DFT results

C15 lanthanum dialuminide | HISS | volume 22.5 Å³/atom
rhombohedral Cd₅Mg₂Te₇ (R3m) | r²SCAN | volume 34.8 Å³/atom
hexagonal diplatinum silicide | r²SCAN | volume 14.6 Å³/atom [experimental value: Pt2Si (I4/mmm): volume 15.49 Å³/atom (diffraction)]
hexagonal Sr₂AuZn₂Sb₃ (P6₃/mmc), at 0.5 GPa | PBEsol | volume 26.7 Å³/atom
orthorhombic Ti₂Pd₂AlSb (Ama2), at 2.5 GPa | HSE06 | volume 18.1 Å³/atom
tetragonal LaNiSi (I4₁md) | HISS | volume 20.3 Å³/atom
monoclinic Ti₅In₂ (C2/m), -3% uniaxial strain along [001] | PBEsol | volume 17.4 Å³/atom
orthorhombic MnFe₂Ni₅ (Cmmm) | PBEsol | volume 10.8 Å³/atom
tetragonal CsSn₂Br₅ (I4/mcm), -1.5% uniaxial strain along [110] | CHGNet 0.3.0 (machine-learned potential) | volume 38.3 Å³/atom [experimental value: unstrained CsSn2Br5 (I4/mcm): volume 34.36 Å³/atom (diffraction)]
monoclinic Ce₂Ru₂Al₂C (C2/m) | PBEsol | volume 18.2 Å³/atom
tetragonal YbBi₂O₄I (P4/mmm) | r²SCAN | volume 18.5 Å³/atom [experimental value: volume 17.92 Å³/atom (diffraction)]
tetragonal Ti₈Ni₃Ag (P4/mmm) | PET-OMat-S (machine-learned potential) | volume 15.3 Å³/atom
Y2Ga2Ge2N (I4/mmm), at 7.5 GPa | r²SCAN | volume 17.4 Å³/atom
rhombohedral Sb₃S₄ (R-3m) | r²SCAN+rVV10 | volume 24.4 Å³/atom
monoclinic Bi₄SnSe₄ (C2/m) | GFN1-xTB (tight binding) | volume 28.6 Å³/atom
Sc3Hf2N4 (R-3m), -1% uniaxial strain along [0001] | r²SCAN+D3(BJ)-ATM | volume 12.7 Å³/atom
monoclinic Ir₆Pt (C2/m) | HSE06 | volume 14.1 Å³/atom
orthorhombic Y₃Ni₄Sn₄ (Immm) | r²SCAN+rVV10 | volume 19.4 Å³/atom
tetragonal Li₂MgCdF₆ (P4/mmm) | PET-MAD-S 1.6+D3(BJ) (machine-learned potential) | volume 14.1 Å³/atom
monoclinic C₉H₃Cl₂NO₂S (C2/c), at 1.5 GPa | r²SCAN+D3(BJ) | volume 11.8 Å³/atom [experimental value: C9H3Cl2NO2S (C2/c) at ambient pressure: volume 13.11 Å³/atom (120 K, diffraction)]
PtCu6Al7 (P2/m) | BEEF-vdW | volume 13.8 Å³/atom
tetragonal tungsten tetrachloride oxide (I4) | optB88-vdW | volume 23.2 Å³/atom [experimental value: volume 23.94 Å³/atom (diffraction)]
orthorhombic Zr₂CrMnCo₂ (Cmcm), +1.5% biaxial strain in the (100) plane | r²SCAN (remark: doubtful: it relaxed to a cell whose proportions differ from the given one's by over 8%) | volume 15.5 Å³/atom
MoW2Se3Te3 (P3m1), at 1 GPa | rev-vdW-DF2 | volume 22.5 Å³/atom
tetragonal Ca₃SnHf₂O₉ (P4/mmm), at 1.5 GPa | CHGNet 0.3.0 (machine-learned potential) | volume 13.6 Å³/atom
tetragonal LiSr₂CuO₄ (P4/mmm) | PBEsol0 | volume 12.8 Å³/atom
tetragonal Sc₂AsSb (P4/mmm) | AM05 | volume 22.2 Å³/atom
NpSbTe (P4/nmm) | PET-OMat-S (machine-learned potential) | volume 28.4 Å³/atom
tetragonal In₃Ga₂N₄As (I-4m2) | PET-OMat-S (machine-learned potential) | volume 16.3 Å³/atom
V2CrFe (Fm-3m) | MACE-MPA-0 (machine-learned potential) | volume 12.1 Å³/atom
monoclinic magnesium metagermanate (P2₁/m) | r²SCAN+D3(BJ) | volume 11.8 Å³/atom [experimental value: MgGeO3 (C2/c): volume 10.88 Å³/atom (293 K, diffraction)]
Ga5Al2P3Sb4 (R3m) | PET-OMat-S (machine-learned potential) | volume 25.9 Å³/atom